When layered LCO is calculated with DFT (PBEsol), the cell volume per atom is 7.9 Å³ per atom. As measured, LiCoO2 (R-3m) has a volume of 8.04 Å³/atom (298 K, diffraction).
We ran AM05 on Hg2SeTe (P-4m2) and found that its cell volume per atom is 32.1 Å³ per atom.
When Sb2S3 (Pnma) is calculated with PBE+D3(BJ), the cell volume per atom is 23.4 Å³ per atom. Experiment gives it a volume of 24.37 Å³/atom (diffraction).
When Hf2 Mo1 N4 Zr1 (P4mm) is calculated with DFT (PBE), the cell volume per atom is 11.5 Å³ per atom.
When FeCoO2 (R-3m) is calculated with PET-OMat-S (machine-learned potential) (remark: doubtful: it relaxed to a cell whose proportions differ from the given one's by over 8%), the cell volume per atom is 10.2 Å³ per atom.
We ran GFN1-xTB (tight binding) on CGe2Si7 (R3m) and found that its cell volume per atom is 20.2 Å³ per atom.
We ran DFT-LDA on NaCl-type cadmium telluride and found that its cell volume per atom is 26.6 Å³ per atom. When CdTe (F-43m) is measured, the volume is 34.01 Å³/atom (diffraction).
We ran SevenNet-0+D3(BJ) (machine-learned potential) on K1 Li1 Mn3 O6 (C2) and found that its cell volume per atom is 12.3 Å³ per atom.
We ran DFT (PBEsol) on K1 S3 Ta1 (R3m) and found that its cell volume per atom is 22.5 Å³ per atom.
We ran DFT (PBEsol) on Co1 Ni2 Si6 (Immm) (at 5 GPa) and found that its cell volume per atom is 12.4 Å³ per atom.
When Ge2 N2 O1 (Cmc2_1) is calculated with PBE+D3(BJ), the cell volume per atom is 13.9 Å³ per atom. When it is measured, the volume is 13.68 Å³/atom (diffraction).
When BaSi (barium monosilicide) (Cmcm) is calculated with AM05, the cell volume per atom is 30.4 Å³ per atom. In the lab, BaSi (Cmcm) shows a volume of 30.97 Å³/atom (diffraction).